Computed values

Compound & Symmetry & Case & experiment & Method & Result \\
\hline
tetragonal FeAu$_5$Ag$_2$ & I4/mmm & - & - & r2SCAN+rVV10 & lowest optical-branch frequency at the BZ center (negative for an imaginary mode) 54.29 cm⁻¹ \\
rhombohedral SnS$_2$ & R$\bar{3}$m & +1.5% equibiaxial strain in (10$\bar{1}$0), other strain components zero & unstrained SnS2 (P-3m1): smallest direct gap 2.88 eV (optical measurement) & r2SCAN+rVV10 & calculated E$_g$^dir 1.970 eV \\
trigonal NbSn$_2$S$_2$Se$_4$ & P3m1 & ε$_{biax}$ = -1.2% in the (0001) plane & - & PBEsol+DMFT & largest long-lived d-shell local moment in the paramagnetic state 0.321 μB; max. instantaneous d moment 1.702 μB; quasi-particle mass in units of the bare band mass 1.145 \\
perovskite KZnF$_3$ & Pm$\bar{3}$m & +2.4% equibiaxial strain in (110), other strain components zero & - & PBEsol & E$_{strain}$ 6.987 meV atom⁻¹; direction-averaged in-plane stress σ$_{ip}$ (positive for tension) 3.909 GPa \\
monoclinic ScTi$_5$N$_6$ & C2/m & - & - & PBEsol & V/N 9.6 Å³ per atom \\
rhombohedral KTmS$_2$ & R$\bar{3}$m & - & - & HSE06 & maximum site-projected spin moment 1.989 μB \\
tetragonal Sc$_2$MoO$_6$ & I$\bar{4}$2m & - & - & G0W0+BSE & electron–hole binding energy of the lowest direct excitonic state 0.982 eV; lowest bright exciton energy 4.959 eV; refractive index at λ = 589 nm from the Bethe–Salpeter equation 2.177 \\
trigonal GaAl$_3$P$_3$As & P3m1 & - & - & PBEsol & Voigt–Reuss–Hill shear modulus 44.04 GPa; Young's modulus (Voigt–Reuss–Hill average) 112.1 GPa; c$_{11}$ 147.1 GPa; c$_{12}$ 55.91 GPa; c$_{13}$ 41.01 GPa \\
rhombohedral CsIH$_6$ & R$\bar{3}$m & - & - & r2SCAN & harmonic average of the effective mass of holes over crystal directions 0.524 m0; median optical excitation energy 4.087 eV \\
rhombohedral Hg$_4$PbTe$_5$ & R$\bar{3}$m & - & - & r2SCAN & ΔE$_f$ -0.13 eV/atom \\
orthorhombic Cu$_2$GeO$_3$ & Imm2 & - & - & RPA@r2SCAN & ΔE$_f$ -1.04 eV/atom \\
orthorhombic Mn$_2$FeSn$_3$ & Cmmm & - & - & LDA & DOS within ~0.2 eV of E$_F$ 0.522 states/eV per atom; spin polarization ratio near the Fermi energy -36.35 %; Voigt–Reuss–Hill shear modulus 77.51 GPa; Young's modulus (Voigt–Reuss–Hill average) 196.2 GPa; maximum site-projected spin moment 2.104 μB; E$_{MAE}$ (easy axis > 0) 0.029 meV atom⁻¹ \\
tetragonal Ni$_3$P$_2$ & P$\bar{4}$m2 & - & - & PET-OMat-S (machine-learned potential) & V/N 12.2 Å³ per atom \\
trigonal SrIrRhO$_6$ & P$\bar{3}$1m & - & - & PBEsol & ΔE$_f$ -1.32 eV/atom \\
Y2W & I4/mmm & - & - & TM & V/N 25.7 Å³ per atom \\
orthorhombic Ag$_2$Se & Cmcm & in the unit cell of Ag$_2$S & unstrained Ag2Se (P212121): band gap 0.08 eV (293 K) & B1WC & calculated E$_g$ 1.59 eV \\